rhombohedral F6 Fe1 Rb1 (No. 148) / vdW-DF-cx / maximum local spin moment 2.280 μB
orthorhombic O8 Ti3 V1 (No. 71), biaxial ε∥ = -0.75%, (100) plane / r2SCAN meta-GGA / maximum local spin moment 0.974 μB / total energy per atom referenced to zero strain 1.568 meV atom⁻¹ / mean in-plane stress (negative in compression) -2.947 GPa
tetragonal F1 Fe1 O1 (No. 92) / HSE03 (remark: not the ground state) / maximum local spin moment 4.143 μB [expt.: F1 Fe1 O1 (tetragonal, P42/mnm): ordered moment = 4.8 μB (for Fe, neutron diffraction)]
orthorhombic La1 Mn2 N1 Si2 (No. 65) / DFT (PBEsol) / maximum local spin moment 1.858 μB
scheelite-type CeVO₄ / DFT (PBEsol) / maximum local spin moment 0.670 μB
Mn2CoAl (F-43m), +0.75% biaxial strain in the (110) plane / HSE06 hybrid DFT / maximum local spin moment 3.744 μB
monoclinic Cr1 F5 Ni1 (No. 15) / AK13 / maximum local spin moment 2.949 μB
trigonal Ir1 O6 Pt1 Ra1 (No. 149) / HSE06 hybrid DFT (remark: doubtful: the run may have ended in a false, metastable or unconverged electronic or spin state) / maximum local spin moment 0.724 μB
double perovskite Sr₂CrSbO₆ (No. 12), ↑↑↓ / DFT-LDA / maximum local spin moment 2.594 μB / ΔE relative to the FM-initialised state 27.02 meV per Cr atom [expt.: Sr2CrSbO6 (P-1): ordered moment = 2.368 μB (for Cr, 2 K, neutron powder diffraction)]
rhombohedral Br6 Mg1 V1 (No. 148), biaxial ε∥ = +3%, (0001) plane / HSEsol / maximum local spin moment 1.216 μB
tetragonal Cu1 Mn1 Rb1 Te2 (No. 119) / SCAN+rVV10 / maximum local spin moment 4.285 μB
trigonal Cs1 Fe1 Mn1 O6 (No. 162), at the lattice parameters of CsMnOsO₆ / HSE06 hybrid DFT / maximum local spin moment 2.828 μB